Computed values

At the rigid-ion Morse (force field) level, hexagonal delafossite ScCuO2 (+1.2% (10-10) biaxial strain) (remark: without LO-TO splitting) shows an ω_max(Γ) of 812 cm-1.

According to DFT-PBEsol, cubic NiPd (Pm-3m, #221) (remark: without LO-TO splitting) has an ω_max(Γ) of 227 cm-1.

According to DFT-PBEsol, tetragonal CaZnO2 (P-4m2, #115) (+0.75% (001) biaxial strain) (remark: without LO-TO splitting) has an ω_max(Γ) of 474 cm-1.

According to PET-OMAD-S (machine-learned potential), orthorhombic InB2N3 (Cmc2_1, #36) (remark: without LO-TO splitting) has an ω_max(Γ) of 1032 cm-1.

According to PET-OMAD-S (machine-learned potential), Ga (Cmce) (remark: without LO-TO splitting) has an ω_max(Γ) of 237 cm-1. When Ga (Cmce) is measured, the highest zone-centre phonon is 246 cm⁻¹ (Raman scattering).

At the DFT-PBE level, cubic HfN (Fm-3m, #225) (with the lattice vectors of TiN) (remark: without LO-TO splitting) shows an ω_max(Γ) of 699 cm-1.

According to DFT-PBEsol, monoclinic In2Hf2O7 (C2/m, #12) (remark: without LO-TO splitting) has an ω_max(Γ) of 910 cm-1.

According to CHGNet 0.3.0 (machine-learned potential), B2 TiPt (Pm-3m, #221) (P = 9 GPa) (remark: without LO-TO splitting) has an ω_max(Γ) of 96 cm-1.

According to DFT-PBEsol, zinc-blende AlP (F-43m, #216) (-1% (110) biaxial strain) (remark: without LO-TO splitting) has an ω_max(Γ) of 443 cm-1. Experiment gives unstrained AlP (zincblende, F-43m) a zone-centre TO phonon of 54.5 meV, or 440 cm⁻¹.

According to MACE-MPA-0 (machine-learned potential), tetragonal Cs2Sr2Cl3Br3 (P-4m2, #115) (remark: without LO-TO splitting) has an ω_max(Γ) of 234 cm-1.

According to MACE-MPA-0 (machine-learned potential), B2 CoFe (Pm-3m, #221) (P = 6 GPa) (remark: without LO-TO splitting) has an ω_max(Γ) of 231 cm-1.

At the MS2 level, cubic TlPbI3 (Pm-3m, #221) (remark: without LO-TO splitting) shows an ω_max(Γ) of 82 cm-1.